DFT results

Compound & Space group & System & observed & Method & Result \\
\hline
Nb$_3$Sb & #223 & - & density = 9.126 g/cm³ (β-W), a = 5.262 Å (A15) & r²SCAN & calculated density 9.045 g/cm³; mean nearest-neighbour (NN) spacing 2.717 Å; a 5.278 Å; average distance from the Sb site to its 12 nearest neighbors 2.951 Å \\
CoRu$_3$Al$_4$ & #229 & - & - & PBEsol & calculated density 7.634 g/cm³; mean nearest-neighbour (NN) spacing 2.551 Å; a 5.892 Å; average distance from Ru to its 8 nearest neighbors 2.551 Å; average distance from Co to its 8 nearest neighbors 2.551 Å \\
molybdenum monophosphide & #187 & - & density = 7.2 g/cm³ (X-ray), a = 3.23, c = 3.207 Å (WC type, hexagonal) & PBEsol & calculated density 7.458 g/cm³; mean nearest-neighbour (NN) spacing 2.438 Å; a 3.208 Å; c-axis lattice parameter 3.171 Å; average distance from the P site to its 6 nearest neighbors 2.438 Å \\
VWCN & #156 & - & - & PBEsol & calculated density 11.48 g/cm³; mean nearest-neighbour (NN) spacing 2.116 Å; a 2.824 Å; c-axis lattice parameter 5.463 Å; average distance from the V site to its 6 nearest neighbors 2.109 Å \\
Ta$_2$PtAl$_5$ & #123 & - & - & r²SCAN & calculated density 9.072 g/cm³; mean nearest-neighbour (NN) spacing 2.730 Å; a 3.861 Å; c-axis lattice parameter 8.493 Å; average distance from the Pt site to its 12 nearest neighbors 2.813 Å \\
AlB2-type titanium diboride & #191 & - & density = 4.52 g/cm³ (hexagonal, theoretical density), a = 3.031, c = 3.238 Å (diffraction) & PBEsol & calculated density 4.593 g/cm³; mean nearest-neighbour (NN) spacing 1.948 Å; a 3.018 Å; c-axis lattice parameter 3.185 Å; average distance from the Ti site to its 12 nearest neighbors 2.360 Å \\
TaNbC & #156 & - & - & PBEsol & calculated density 11.54 g/cm³; mean nearest-neighbour (NN) spacing 2.178 Å; a 3.103 Å; c-axis lattice parameter 4.937 Å; average distance from the C site to its 6 nearest neighbors 2.179 Å \\
LaAuSb$_2$ & #129 & - & a = 4.434, c = 10.472 Å (tetragonal ZrCuSi2 type, powder XRD) & PBEsol & calculated density 9.521 g/cm³; mean nearest-neighbour (NN) spacing 3.010 Å; a 4.421 Å; c-axis lattice parameter 10.34 Å; average distance from the Au site to its 8 nearest neighbors 2.983 Å \\
zinc-blende SiGe & F-43m & -0.8% biaxial strain in the (001) plane & - & PBEsol & calculated density 3.937 g/cm³; mean nearest-neighbour (NN) spacing 2.398 Å; shortest bond length from Si to its first coordination sphere 2.398 Å; longest Si–X distance (X = first-shell neighbor) 2.398 Å; out-of-plane strain ε$_⊥$ for the (001) orientation 0.619 % \\
Ru$_5$Rh & #155 & - & - & PBEsol & calculated density 12.62 g/cm³; mean nearest-neighbour (NN) spacing 2.632 Å; a 4.661 Å; c-axis lattice parameter 12.76 Å; average distance from the Rh site to its 12 nearest neighbors 2.663 Å \\
half-Heusler ZrCoSb & #216 & - & a = 6.074 Å (300 K, powder XRD) & PBEsol & calculated density 8.264 g/cm³; mean nearest-neighbour (NN) spacing 2.608 Å; a 6.024 Å; average distance from the Sb site to its 4 nearest neighbors 2.608 Å \\
YRh$_3$Ga & #221 & - & - & PBEsol & calculated density 8.464 g/cm³; mean nearest-neighbour (NN) spacing 2.441 Å; a 4.509 Å; average distance from the Ga site to its 6 nearest neighbors 2.255 Å \\
A15 Nb3Ga & Pm-3n & - & a = 5.171 Å (Cr3Si type, annealed) & r²SCAN & calculated density 8.422 g/cm³; mean nearest-neighbour (NN) spacing 2.656 Å; a 5.160 Å; average distance from the Ga site to its 12 nearest neighbors 2.885 Å \\
AlB2-type NbB2 & P6/mmm & - & density = 6.98 g/cm³ (hexagonal), a = 3.086 Å (hexagonal) & PBEsol & calculated density 6.972 g/cm³; mean nearest-neighbour (NN) spacing 2.001 Å; a 3.096 Å; c-axis lattice parameter 3.285 Å; average distance from the Nb site to its 12 nearest neighbors 2.428 Å \\
WVGe2Si2 & P4/mmm & - & - & PBEsol & calculated density 8.781 g/cm³; mean nearest-neighbour (NN) spacing 2.614 Å; a 3.212 Å; c-axis lattice parameter 7.997 Å; average distance from the V site to its 10 nearest neighbors 2.631 Å \\
Sc$_3$AlN$_4$ & #44 & - & - & PBEsol & calculated density 3.663 g/cm³; mean nearest-neighbour (NN) spacing 2.043 Å; a 3.566 Å; cell length b 8.800 Å; c-axis lattice parameter 6.294 Å; average distance from Al to its 4 nearest neighbors 2.053 Å \\
SrIr2 & Fd-3m & - & a = 7.7 Å (C15) & PBEsol & calculated density 14.06 g/cm³; mean nearest-neighbour (NN) spacing 2.857 Å; a 7.640 Å; average distance from the Sr site to its 16 nearest neighbors 3.203 Å \\
GeIn & Pm-3m & - & - & PBEsol & calculated density 7.131 g/cm³; mean nearest-neighbour (NN) spacing 3.049 Å; a 3.521 Å; average distance from the Ge site to its 8 nearest neighbors 3.049 Å \\
In$_2$AlN$_2$As & #119 & - & - & PBEsol & calculated density 5.932 g/cm³; mean nearest-neighbour (NN) spacing 2.149 Å; a 3.659 Å; c-axis lattice parameter 15.03 Å; average distance from the N site to its 4 nearest neighbors 2.091 Å \\
bct indium metal & - & at 1.5 GPa & In (face-centred tetragonal, I4/mmm) at ambient pressure: density = 7.3 g/cm³ (293 K) & PBEsol & calculated density 7.688 g/cm³; volumetric change -3.112 % \\
B2 ScAg & - & +2% uniaxial strain along [001] & - & PBEsol & calculated density 6.545 g/cm³; mean nearest-neighbour (NN) spacing 2.932 Å; shortest bond length from Sc to its first coordination sphere 2.932 Å; longest Sc–X distance (X = first-shell neighbor) 2.932 Å; average transverse strain -0.859 % \\
HgMgS$_2$ & #156 & - & - & PBEsol & calculated density 5.003 g/cm³; mean nearest-neighbour (NN) spacing 2.479 Å; a 4.098 Å; c-axis lattice parameter 6.596 Å; average distance from the Mg site to its 4 nearest neighbors 2.462 Å \\
fcc scandium(II) hydride & - & - & density = 2.851 g/cm³ (X-ray), a = 4.783 Å (cubic) & PBEsol & calculated density 2.952 g/cm³; mean nearest-neighbour (NN) spacing 2.047 Å; a 4.728 Å; average distance from the Sc site to its 8 nearest neighbors 2.047 Å \\
Zn$_3$Au & #225 & - & - & PBEsol & calculated density 11.12 g/cm³; mean nearest-neighbour (NN) spacing 2.671 Å; a 6.169 Å; average distance from the Zn site to its 8 nearest neighbors 2.671 Å \\
YAuSn & P63mc & - & a = 4.636 Å (X-ray diffraction) & PBEsol & calculated density 9.822 g/cm³; mean nearest-neighbour (NN) spacing 2.842 Å; a 4.641 Å; c-axis lattice parameter 7.334 Å; average distance from the Sn site to its 3 nearest neighbors 2.778 Å \\
BAl$_2$P$_2$As & #119 & - & - & PBEsol & calculated density 3.109 g/cm³; mean nearest-neighbour (NN) spacing 2.229 Å; a 3.642 Å; c-axis lattice parameter 16.24 Å; average distance from the B site to its 4 nearest neighbors 2.106 Å \\
Y$_2$InN$_3$ & #164 & - & - & PBEsol & calculated density 6.778 g/cm³; mean nearest-neighbour (NN) spacing 2.383 Å; a 3.416 Å; c-axis lattice parameter 8.114 Å; average distance from the Y site to its 6 nearest neighbors 2.401 Å \\
BaCaS2 & P4/mmm & - & - & PBEsol & calculated density 3.624 g/cm³; mean nearest-neighbour (NN) spacing 3.021 Å; average distance from Ca to its 6 nearest neighbors 3.024 Å; average distance from Ba to its 6 nearest neighbors 3.024 Å \\
YMg2B6 & R-3m & - & - & PBEsol & calculated density 3.593 g/cm³; mean nearest-neighbour (NN) spacing 2.059 Å; a 5.424 Å; c-axis lattice parameter 11.01 Å; average distance from Y to its 12 nearest neighbors 2.579 Å; average distance from Mg to its 12 nearest neighbors 2.575 Å \\
chalcopyrite silver gallium disulfide & - & - & density = 4.72 g/cm³ (chalcopyrite, X-ray), a = 5.743, c = 10.26 Å (chalcopyrite) & PBEsol & calculated density 4.796 g/cm³; mean nearest-neighbour (NN) spacing 2.340 Å; a 5.650 Å; average distance from the S site to its 4 nearest neighbors 2.394 Å \\
potassium calcium trifluoride fluoroperovskite & #221 & - & KCaF3 (Pnma): density = 2.67 g/cm³ (single crystal, laser host, lightly Yb-doped) & PBEsol & calculated density 2.649 g/cm³; mean nearest-neighbour (NN) spacing 2.384 Å; a 4.403 Å; average distance from the Ca site to its 6 nearest neighbors 2.201 Å \\
RuIrGeTi & #99 & - & - & r²SCAN & calculated density 11.94 g/cm³; mean nearest-neighbour (NN) spacing 2.629 Å; a 3.151 Å; c-axis lattice parameter 5.796 Å; average distance from the Ti site to its 8 nearest neighbors 2.671 Å \\